[r²SCAN+U] beta-cobalt orthosilicate: mean atomic volume = 9.9 Å3/atom; vs experiment: volume 9.87 Å³/atom (diffraction)
[DFT-r2SCAN] chromium antimony trisulfide (CrSbS3) (Pnma, #62): mean atomic volume = 20.9 Å3/atom
[DFT-r2SCAN] K2Hg3S4 (Ibam, #72): formation energy per atom = -0.69 eV/atom
[DFT-r2SCAN] Mn3Ru (Fm-3m, #225): magnetic moment = 1.05 μB per atom
[HSEsol] Cs2AlH3 (Cmcm, #63): calculated energy band gap = 1.30 eV
[r²SCAN+D4] Nb2B3Br15 (P3, #143): calculated density = 3.23 g/cm^3, E_compound − E_competing phases = 71 meV atom⁻¹
[DFT-r2SCAN] ZrVF6 (Fm-3m, #225), bands: r2scan: frontier d-band width W = 0.42 eV, largest transfer integral within the frontier d-band manifold = 0.053 eV, spread in frontier d-orbital energies ε_d = 0.00 eV
[DFT-PBE] o-hafnium oxide (Pca21, #29): calculated density = 10.22 g/cm^3, E_coh = 7.65 eV/atom; vs experiment: HfO2 (phase not stated): density 10.2 g/cm³, cohesive energy 7.815 eV per atom (heats of formation)